Simulation summary

At the HSE level, MgTaO2N (Cc) shows a computed minimum vertical gap between the valence and conduction bands of 4.16 eV, a crystal density of 7.50 g/cc and an energy above the convex hull of competing phases of 92 meV/atom. According to r²SCAN, intermetallic CeIr5 (F-43m) has an average volume per atom of 16.8 A^3/atom. In the lab, CeIr5 (P6/mmm) shows a volume of 17.43 Å³/atom (diffraction).